Calculated properties

Co6Fe4NiPt (Fmm2, orthorhombic) | DFT (PBEsol) | mean atomic volume: 11.2 Å³/atom
BaPbHf2O6 (Amm2) | MACE-MPA-0 (machine-learned potential) | mean atomic volume: 14.8 Å³/atom
RuGe (Pm-3m, cubic) | PET-OMAD-S (machine-learned potential) | mean atomic volume: 13.5 Å³/atom
PbSnO2 (Pmm2) | rVV10 | mean atomic volume: 19.8 Å³/atom
HfZr3N4 (Fmmm, orthorhombic) | PET-MAD-S 1.6 (machine-learned potential) | mean atomic volume: 12.0 Å³/atom
SnSb (P4/mmm, tetragonal) | PET-OMat-S (machine-learned potential) | mean atomic volume: 29.5 Å³/atom; vs experimental value: SnSb (Fm-3m): volume = 28.79 Å³/atom (diffraction)
MnCoAlSi (F-43m, cubic) | DFT (PBE) | mean atomic volume: 11.1 Å³/atom
CsKAgInBr6 (F-43m) | DFT (PBEsol) | mean atomic volume: 32.1 Å³/atom
La2Al3Ru (R-3m, rhombohedral) | PET-OMat-S (machine-learned potential) | mean atomic volume: 21.0 Å³/atom
SnPbSi2Ge4 (Pm, monoclinic) | DFT (PBE) | mean atomic volume: 26.5 Å³/atom
Cu6TeS2Se3 (P3m1) | PBE+D3(BJ) | mean atomic volume: 19.2 Å³/atom
PtPd5Si3 (Amm2, orthorhombic) | PET-OMat-S (machine-learned potential) | mean atomic volume: 14.5 Å³/atom
TiZrSi2O8 (I-4, tetragonal) | MACE-MPA-0 (machine-learned potential) | mean atomic volume: 9.7 Å³/atom
Sc2SeTe2 (R3m, rhombohedral) | PBE+D3(BJ) | mean atomic volume: 26.9 Å³/atom
HfZrS4 (C2/m, monoclinic) | PBE+D3(BJ) | mean atomic volume: 21.7 Å³/atom
BeZnSTe (R3m) | PET-OMat-S+D3(BJ) (machine-learned potential) | mean atomic volume: 20.7 Å³/atom
Cd2TeS (P-4m2, tetragonal) | RPBE+D3 | mean atomic volume: 30.0 Å³/atom
Sn4SeS7 (R3m, rhombohedral) | DFT (PBEsol) | mean atomic volume: 23.6 Å³/atom
Ag6InGa (P4/mmm) | MACE-MPA-0 (machine-learned potential) | mean atomic volume: 18.3 Å³/atom
Ca3Au (Pnma, orthorhombic) | DFT (PBE) | mean atomic volume: 32.6 Å³/atom; vs experimental value: volume = 33.03 Å³/atom (diffraction)
TiSn4S10 (C2/m, monoclinic) | PBE+D3(BJ) | mean atomic volume: 21.7 Å³/atom
FeNi3B4 (Amm2, orthorhombic) | SevenNet-l3i5 (machine-learned potential) (remark: doubtful: it relaxed to a cell whose proportions differ from the given one's by over 8%) | mean atomic volume: 8.1 Å³/atom
Cu3TaSe2S2 (Cmm2, orthorhombic) | DFT (r2SCAN) | mean atomic volume: 21.7 Å³/atom
Cd3In (Pm-3m) | DFT (r2SCAN) | mean atomic volume: 22.8 Å³/atom